crystal	symmetry	theory	remark	volume per atom [Å3/atom]	experimental value
C7NH3S	#1	rVV10	doubtful: this method may have relaxed the cell to another structure than the given one	11.0	volume = 10.49 Å³/atom (diffraction)
InSbS4	#10	rev-vdW-DF2	-	22.9	-